With optPBE-vdW, we obtain for a Ga-for-Ge substitution (Ga_{Ge}) (next to 6 Hf and 3 Pd) in HfPdGe (P31m) (1 in 9) (remark: doubtful: it includes the strain energy of another functional's geometry) a substitution energy of 0.4 eV.

With r2SCAN+rVV10, we obtain for the (110) surface of Sr2Mn2SnO8 (C2/m) (5.2 Å film) an ionization potential of 4.6 eV.

With LDA, we obtain for a Sb-for-Sn substitution (Sb_{Sn}) in SnGe4 (C2/m) (1 in 6) (remark: doubtful: it includes the strain energy of another functional's geometry) a substitution energy of 0.3 eV.

With mBEEF, we obtain for a 2D slab of Ga6Te5Se a theoretical widest gap near the Fermi level of 1.758 eV and a theoretical gap between filled and empty levels of 1.758 eV.

With PBEsol, we obtain for the (010) surface of Mg2CdZnS4 (Cm) (9.9 Å film) a surface energy of 0.5 J/m2.

With r2SCAN, we obtain for the (110) surface of Ti3Au5 (P4/mmm) (7.2 Å film) a work function of 4.6 eV.

With sX-LDA, we obtain for the (100) surface of La2SbTe3 (P4/nmm) (8.8 Å film) an ionization potential of 5.0 eV.

Calculations on a neutral As-site vacancy (V_{As}) (next to 3 Hf and 3 Sr) in SrHf3As4 (P6_3/mmc) (48-atom cell, from the pure elements) with SevenNet-0 (machine-learned potential) yield a formation energy of 2.7 eV.

Calculations on Ag2CdSiS4 (Pmn2_1) with r2SCAN+D3(BJ) yield a theoretical widest gap near the Fermi level of 1.564 eV and a theoretical gap between filled and empty levels of 1.564 eV. Experimentally, Ag2CdSiS4 (Pmn21) has a band gap of 2.56 eV (powder, diffuse reflectance).

With PBEsol, we obtain for the (0 1 0) surface plane of Cs2PdS2 (Cmc2_1) (12.5 Å film) a surface energy of 0.4 J/m2.

Calculations on BaSrCa2Cu2N2 (Amm2) with r2SCAN+D3(BJ)-ATM yield an energy of mixing from SrCaCuN and BaCaCuN in the Cmcm structure of 3.344 meV/atom.

With HSE06, we obtain for Mg2TiIn3S8 (R-3m) a theoretical gap between filled and empty levels of 1.873 eV and a largest spin moment on one atom of 0.871 μB.

Calculations on Ag2InGaSe2Te2 (C2) with PBEsol yield a volume of 28 Å³/atom.

Calculations on the (0 0 1) surface plane of Rb4KF5 (I4/m) (11.1 Å film) with HSE06 yield a theoretical smallest direct gap of 6.654 eV.

With HSE06, we obtain for the (100) surface of Ti2IrSi2 (P4/mbm) (12.2 Å film) a work function of 4.2 eV.

Calculations on the (10-10) surface of Sc3Cu4Si2 (P-62m) (11.0 Å film) with PBEsol yield a surface energy of 2.0 J/m2.

Calculations on Mn3Al3Si2Ge (Fmm2) with r2SCAN yield a mean distance from Ge to its 14 nearest neighbours of 2.689 Å.

Calculations on the (0 1 0) surface plane of ZrPt4Pd (Cmcm) (11.9 Å film) with TASK yield a density of states within about 0.2 eV of the Fermi level of 0.632 states/eV per atom.

With PBEsol, we obtain for Ti2Ta3Si4 (P21/c) a density of states within about 0.4 eV of the Fermi level of 0.437 states/eV per atom.

Calculations on a neutral Ca vacancy in Ca2Zn2SiGe (P-6m2) (24-atom cell, from the pure elements) with r2SCAN yield a formation energy of 3.6 eV.

With HSE06, we obtain for Ca5PdAu4 (P4/mmm) (remark: doubtful) a density of states within about 0.2 eV of the Fermi level of 0.532 states/eV per atom.

Calculations on the (1 0 0) surface plane of In5Cl3I2 (C2/m) (19.0 Å film) with r2SCAN yield an ionization potential of 5.3 eV.

With r2SCAN, we obtain for a Na-for-Mg substitution (Na_{Mg}) in spinel Mg2VO4 (1 in 8) a density of states within about 0.4 eV of the Fermi level of 0.307 states/eV per atom, a spin polarisation near the Fermi level of 99.94 %, a net spin moment of the cell of 3 μB and a largest spin moment on one atom of 0.914 μB.

Calculations on the (0 0 1) surface plane of HfNbSn (I4/mmm) (22.7 Å film) with r2SCAN+rVV10 yield a theoretical band gap of 0.0 eV.

With HSE06, we obtain for a neutral C-site vacancy (V_{C}) in TiMoCN (P3) (36-atom cell, from the pure elements) (remark: doubtful: it includes the strain energy of another functional's geometry) a formation energy of -0.3 eV.

With r2SCAN+SOC, we obtain for neutral interstitial N (N_{i}) in Mg2TiSn (P4/mmm) (32-atom cell) a density of states within about 0.4 eV of the Fermi level of 0.634 states/eV per atom.

With HSE06, we obtain for Ga7N2P3As2 (P1) a theoretical widest gap near the Fermi level of 0.659 eV and a theoretical gap between filled and empty levels of 0.659 eV.

Calculations on neutral interstitial Sn (Sn_{i}) in NbSnPt2S8 (C2/m) (24-atom cell) with r2SCAN (remark: doubtful: the average over energy may be far from the value at the Fermi level itself, and can even change the other way) yield a density of states within about 0.4 eV of the Fermi level of 0.327 states/eV per atom.

Calculations on an As-for-Si substitution (As_{Si}) (8-fold site) in Nb5Si4 (P6_3/mcm) (1 in 16) with PBEsol yield a substitution energy of 0.6 eV.

With PBEsol, we obtain for a Br-for-I substitution (Br_{I}) (5-fold site) in Cs3LaI6 (P4_2/m) (1 in 24) a substitution energy of -0.5 eV.

Calculations on the (10-10) surface plane of Sc3NiAu2 (P-3m1) (12.1 Å film) with r2SCAN yield a density of states within about 0.2 eV of the Fermi level of 0.700 states/eV per atom.

With r2SCAN+D3(BJ), we obtain for Br2ICl (C2/m) a density of 4.082 g/cm³, a mean distance to the nearest neighbour of 2.529 Å, a lattice constant a of 17.18 Å, a lattice constant b of 6.736 Å, a lattice constant c of 4.695 Å and a β of the conventional cell of 105.2 °.